| Formula | Space group | Case | Method | Result | lab value |
|---|---|---|---|---|---|
| Th$_{2}$SbI$_{2}$ | No. 166 | - | r²SCAN | mass density 7.25 g/cm^3; decomposition energy ΔE$_{d}$ (compound minus competing phases) 27 meV per atom; energy of cohesion 4.55 eV/atom; total DOS at the Fermi energy 0.52 per eV per atom | - |
| NaLuSi$_{2}$O$_{6}$ | No. 15 | - | r²SCAN | electronic contribution to the dielectric constant from r2SCAN 2.82 | - |
| Nb$_{3}$Co$_{2}$Ni$_{4}$Ga$_{3}$ | No. 164 | no spin | GGA-PBE | ΔE$_{f}$ -0.31 eV/atom | - |
| Na$_{2}$HgS$_{2}$ | No. 12 | - | r²SCAN | volume per atom 25.1 Å³ per atom | - |
| BaSrGaTaO6 | F-43m | - | r²SCAN | ΔE$_{f}$ -3.02 eV/atom | - |
| elpasolite-type Cs$_{2}$AgInF$_{6}$ | - | - | HSE06 | theoretical smallest direct band-gap energy E$_{g}$,dir 4.14 eV | - |
| SrEuRh$_{4}$As$_{4}$ | No. 123 | - | r²SCAN | shear modulus G 32 GPa; Young's modulus (Y) 86 GPa | - |
| Tm2TeO6 | P321 | - | r²SCAN+rVV10 | mass density 7.99 g/cm^3; decomposition energy ΔE$_{d}$ (compound minus competing phases) 10 meV per atom | - |
| Na4SiS4 | P-421c | - | GGA-PBE | mass density 2.00 g/cm^3; energy of cohesion 3.43 eV/atom | - |
| KCaP$_{3}$O$_{9}$ | No. 188 | - | r²SCAN0 | magnetization M 0.00 μ_B/atom | - |
| ScV$_{3}$O$_{6}$ | No. 146 | - | r²SCAN+rVV10 | largest site-resolved magnetic moment 1.44 μ_B; spontaneous magnetization 0.00 T; magnetic energy difference ΔE = E$_{other}$ − E$_{FM}$ (lowest-energy other order) -5 meV per magnetic atom | - |
| SrMg$_{2}$Br$_{6}$ | No. 162 | - | HSE06 | theoretical smallest direct band-gap energy E$_{g}$,dir 5.50 eV | - |
| rutile TiO$_{2}$ | - | no spin | GGA-PBE | ΔE$_{f}$ -3.02 eV/atom | TiO2 (P42/mnm): formation enthalpy = -943.9 kJ/mol (298 K, CODATA review of thermochemical data) |
| CsThPS | No. 62 | - | r²SCAN | ΔE$_{f}$ -1.63 eV/atom | - |
| Ba2CuTeO6 | C2/m | - | r²SCAN | magnetization M 0.00 μ_B/atom | - |
| Sr2Ti3O8 | C2/m | - | the RPA on formation and cohesion (on PBEsol's orbitals) | atomisation energy per atom within the random phase approximation (RPA) 5.97 eV/atom | - |
| MgMn$_{4}$BeAs$_{4}$ | No. 121 | - | r²SCAN | volume per atom 19.8 Å³ per atom | - |
| KNi$_{2}$AlO$_{6}$ | No. 8 | - | r²SCAN+rVV10 | shear modulus G 39 GPa; Young's modulus (Y) 100 GPa | - |
| La$_{4}$Fe$_{3}$O$_{12}$ | No. 148 | - | r²SCAN+U | total DOS at the Fermi energy 0.17 per eV per atom | - |
| KRh(PO$_{4}$)$_{2}$ | No. 12 | - | r²SCAN | volume per atom 13.6 Å³ per atom | - |
| LiLuO2 | P63mc | - | HSE06 | magnetization M 0.00 μ_B/atom | - |
| Sr$_{2}$Pt$_{2}$Cd | No. 71 | - | r²SCAN | magnetization M 0.00 μ_B/atom | - |
| Bi2Cu7S7 | R3m | - | r²SCAN | theoretical band gap 0.00 eV | - |
| Pb$_{2}$HgF$_{6}$ | No. 159 | gap: HSE06, wavelength: 589, thickness: 500 | PBEsol with independent particles and HSE06's gap | spread of the absorption onset energy E$_{onset}$ between polarisations 0.10 eV; α at λ = 589 nm 0.00 per μm; IPA optical dielectric constant 3.70; V$_{d}$ 29.3 | - |
| Sr2NiOsO6 | I4/m | - | r²SCAN+U | magnetization M 0.40 μ_B/atom | - |
| cubic RbNiF$_{3}$ | - | - | r²SCAN linear response, mean field | Néel temperature in the mean-field approximation (linear response) 357 K | - |
| TlRa$_{2}$PaO$_{6}$ | No. 12 | - | r²SCAN | volume per atom 17.2 Å³ per atom | - |
| LiI | No. 70 | - | GGA-PBE | magnetization M 0.00 μ_B/atom | - |
| BPO4 | Cc | - | PBE0 | ΔE$_{f}$ -2.41 eV/atom | - |
| Hf$_{6}$PdSb | No. 225 | - | r²SCAN | volume per atom 20.5 Å³ per atom | - |
| Ti3N | P6322 | - | r²SCAN | ΔE$_{f}$ -1.08 eV/atom | - |
| Y$_{2}$ZnTiO$_{6}$ | No. 59 | - | r²SCAN+U | magnetization M 0.00 μ_B/atom | - |